Calculations on the (11-20) NiPtRu₂ surface in No. 156 (8.1 Å thick film) with DFT (LDA) yield a work function of 4.78 eV.

With optB88-vdW, we obtain for the (10-10) NiCo surface in No. 166 (5.6 Å thick film) a work function of 4.50 eV.

Calculations on a (100) slab of AgP₂ (silver diphosphide) in No. 14 (11.3 Å thick film) with DFT (PBEsol) yield a surface energy of 0.42 J/m².

Calculations on the (110) CuGa₂ surface in No. 225 (6.1 Å thick film) with DFT (PBEsol) yield a surface energy of 1.07 J/m².

With DFT (r2SCAN), we obtain for a neutral gallium vacancy (site 1 of 4) in ordered Ga₀.₈Al₀.₂As₀.₄Sb₀.₆ in No. 160 (30 atoms per supercell) a density of states within about 0.4 eV of the Fermi level of 0.262 states/eV per atom.

Calculations on Li3NbTe4 in P-43m with PBE+D2 yield a calculated band gap of 1.36 eV.

With PET-MAD-S 1.6 (machine-learned potential), we obtain for a neutral O vacancy (4-fold site) in monoclinic HfO2 in P21/c (24-atom cell, Hf-rich) a defect formation energy of 1.58 eV.

With DFT (r2SCAN), we obtain for Cd2SSe in P3m1 a lattice constant a of 4.254 Å and a lattice constant c of 13.86 Å.

Calculations on Zr₄C₃N in No. 221 with DFT (r2SCAN) yield a density of states within about 0.4 eV of the Fermi level of 0.199 states/eV per atom.

With DFT (PBEsol), we obtain for the (100) ordered CdSe₀.₄Te₀.₆ surface in No. 119 (9.0 Å thick film) a mean distance to the nearest neighbour of 2.669 Å, a distance between the film's outermost nuclei of 7.713 Å and a shortest distance between two atoms of 2.582 Å.

Measurements on CdSnO3 (R-3) find a band gap of 3.07 eV (ilmenite). With DFT (LDA), we obtain for ilmenite cadmium metastannate in No. 148 a calculated widest gap near the Fermi level of 1.206 eV and a calculated gap between filled and empty levels of 1.206 eV.

Calculations on the (010) CuCoSi₂ surface in No. 31 (10.4 Å thick film) with PW91 yield a density of states within about 0.2 eV of the Fermi level of 0.425 states/eV per atom.

Calculations on a (100) film of ZrO2 (about 8 Å thick) with HSE06@PBE yield an electron affinity of 3.04 eV.

Calculations on a 2D sheet of ordered Sc₂S₁.₅Se₁.₅ with RPBE yield an ionization potential of 6.44 eV.

With DFT (PBE), we obtain for a sheet of 1T-PtSe2 in P-3m1 (5 layers) a work function of 4.78 eV.

Calculations on otavite (CdCO3) in R-3c with HSE06@PBE yield a calculated band gap of 4.67 eV.

With DFT (PBEsol), we obtain for the (10-10) ScMg₂ surface in No. 194 (11.1 Å thick film) a density of states within about 0.2 eV of the Fermi level of 1.225 states/eV per atom.

Calculations on phosphorus replacing silicon (next to 3 Si and 1 Sn) in ordered Sn₀.₂₅Si₀.₇₅ in No. 160 (biaxially strained by +3% in the (0001) plane ({111} in cubic notation), substituted fraction 1/21) with DFT (LDA) (remark: doubtful: it includes the strain energy of another functional's geometry) yield a substitution energy of 0.28 eV.

Calculations on a (111) slab of Nb (niobium) (8.5 Å thick film) with DFT (PBEsol) yield a mean distance to the nearest neighbour of 2.673 Å, a distance between the film's outermost nuclei of 6.908 Å and a shortest distance between two atoms of 2.573 Å.

Calculations on selenium replacing carbon in NbTaCN in No. 156 (substituted fraction x = 1/9) with SCAN yield a density of states within about 0.4 eV of the Fermi level of 0.346 states/eV per atom.

With PBE0@PBE, we obtain for ZnMg₂O₃ in No. 139 a calculated band gap of 5.04 eV.

In the lab, BN (hexagonal (layered), P63/mmc) shows a smallest direct gap of 6.42 eV (film, 300 K, photocurrent excitation spectroscopy). Calculations on the (10-10) wurtzite boron nitride surface (15.5 Å thick film) with HSE06@PBE yield a calculated smallest direct gap of 6.229 eV.

Calculations on SiC₃ in No. 9 with SCAN (remark: doubtful: it includes the strain energy of another functional's geometry) yield an energy of formation of 0.66 eV per atom.

With optB88-vdW, we obtain for a neutral native iodine interstitial in PbLiOI in No. 12 (24 atoms per supercell, pure elements as reference) (remark: doubtful: it includes the strain energy of another functional's geometry) a defect formation energy of 0.46 eV.

Calculations on ordered Ba₀.₅Ca₀.₅Zr₀.₅Hf₀.₅O₃ in No. 216 with DFT (LDA) (remark: doubtful: it includes the strain energy of another functional's geometry) yield an energy of mixing from Ba2ZrHfO6 and Ca2ZrHfO6 in the Fm-3m structure of 6.329 meV/atom.

Calculations on germanium replacing indium (site 1 of 5) in GaIn₅P₆ in No. 6 (substituted fraction x = 1/10) with PET-OMat-S (machine-learned potential) yield a substitution energy of 0.70 eV.

With DFT (PBE), we obtain for PtRu₂ in No. 71 a density of states within about 0.2 eV of the Fermi level of 0.782 states/eV per atom and a mean Fermi velocity of 5.056 10⁵ m/s.

When CaSe (Fm-3m) is measured, the band gap is 3.85 eV (NaCl type, single crystal, 2 K, indirect, X conduction band to Gamma valence band). With DFT (r2SCAN), we obtain for NaCl-type calcium selenide a calculated band gap of 2.54 eV.

Calculations on a (110) slab of CaSO₄ (calcium sulfate) in No. 216 (9.0 Å thick film) with DFT (PBEsol) yield an electron affinity of 2.46 eV.

With rSCAN, we obtain for a (11-20) slab of ordered Cd₀.₅Hg₀.₅S (roughly 8 Å in thickness, outermost S sites occupied by Te) an ionization potential of 5.71 eV.

When Mn3Ge (D0_22, I4/mmm) is measured, the saturation moment per atom is 0.23 μB (298 K, composition Mn3.4Ge). Calculations on Mn₃Ge in No. 221 with DFT (PBEsol) yield a net moment of 1.25 μB per atom.

Calculations on the (10-10) surface of Ti3CN2 in P-3m1 (10.5 Å film) with DFT (PBE) yield a mean distance to the nearest neighbour of 2.021 Å, a distance between the film's outermost nuclei of 9.227 Å and a shortest distance between two atoms of 1.895 Å.